Computed values

[DFT-r2SCAN] Cr2Ni3Pt3 in Fmmm: volume = 13 Å³ per atom
[DFT-PBEsol] PtNi2Ge4 in R-3m: volume = 15 Å³ per atom
[CHGNet 0.3.0 (machine-learned potential)] AgAlSe2 in P3m1, +1.5% uniaxial strain along [1-100] (remark: doubtful: this method may have relaxed the cell to another structure than the given one): volume = 23 Å³ per atom; vs measured: unstrained AgAlSe2 (I-42d): volume = 23.83 Å³/atom (diffraction)
[DFT-PBEsol] Mo2IrSi3 in P4/mmm: volume = 13 Å³ per atom
[MACE-MPA-0 (machine-learned potential)] K₂RbOBr in P4/mmm: volume = 31 Å³ per atom
[PET-OMat-S (machine-learned potential)] HfZrMoAu in F-43m: volume = 19 Å³ per atom
[rev-vdW-DF2] ZrMoSe₂Te₂ in P6̄m2: volume = 24 Å³ per atom
[DFT (LDA)] Pb3SnO6 in R-3, at 1.5 GPa: volume = 14 Å³ per atom
[r²SCAN+D3(BJ)] beryllium gallium aluminum selenide (BeGaAlSe₄) in I4̄, +0.8% (001) biaxial strain: volume = 22 Å³ per atom
[DFT-PBEsol] CsLiSnBr₄Cl₂ in C2, -2% (001) biaxial strain: volume = 34 Å³ per atom
[PET-OMat-S (machine-learned potential)] K2Mg3GeP4 in C222: volume = 25 Å³ per atom
[DFT-HSE06] YScB4 in P6/mmm: volume = 11 Å³ per atom
[DFT (LDA)] intermetallic CaRhGa₃ in I4mm: volume = 18 Å³ per atom
[DFT-HSE06] Cd₃Zn₂S₄Se in R3m: volume = 24 Å³ per atom
[DFT-HSE06] calcium magnesium oxide in P4/nmm: volume = 13 Å³ per atom
[DFT-PBEsol] SnSiO₄ in I4̄, +4.5% (001) biaxial strain: volume = 19 Å³ per atom
[DFT-HSE06] BaHBrCl in Pm, at p = 1 GPa: volume = 26 Å³ per atom
[r²SCAN+rVV10] Pb₄SSe₂Te in R3m: volume = 29 Å³ per atom
[TM] intermetallic AuSnBi in F4̄3m: volume = 26 Å³ per atom
[DFT-PBEsol] Zr2NiZn in P4/mmm: volume = 17 Å³ per atom
[r²SCAN+rVV10] Cd₃HgS₃Te in R3m: volume = 27 Å³ per atom
[PET-OMAD-S (machine-learned potential)] titanium tantalum carbide (TiTa₂C₂) in Immm: volume = 12 Å³ per atom
[DFT-PBEsol] intermetallic Ag₃Al in I4/mmm: volume = 16 Å³ per atom
[PET-MAD-S 1.6+D3(BJ) (machine-learned potential)] Cs₂K₃NaH₄Cl₂ in C2: volume = 30 Å³ per atom
[PET-OMat-S (machine-learned potential)] intermetallic Ru₃Zn in P6̄m2, +2% (101̄0) biaxial strain: volume = 14 Å³ per atom
[DFT-r2SCAN] titanium copper boride (Ti₂CuB₂) in Cmmm: volume = 11 Å³ per atom
[DFT-PBEsol] Hg4Se3Te in Pmm2: volume = 30 Å³ per atom
[MACE-MPA-0 (machine-learned potential)] NbRh3 in Pm-3m: volume = 15 Å³ per atom; vs measured: volume = 14.43 Å³/atom (diffraction)
[DFT-PBEsol] SnGe₃C₂ in P3m1, at p = 2.5 GPa: volume = 16 Å³ per atom
[optB86b-vdW] rubidium potassium gold arsenide (RbKAuAs) in P2₁/m: volume = 31 Å³ per atom
[DFT-PBEsol] potassium zinc phosphide (KZnP) in P6̄m2: volume = 24 Å³ per atom; vs measured: KZnP (P63/mmc): volume = 24.48 Å³/atom (diffraction)
[DFT-r2SCAN] cubic gallium nitride, at p = 12 GPa: volume = 11 Å³ per atom; vs measured: GaN (P63mc) at ambient pressure: volume = 11.52 Å³/atom (diffraction)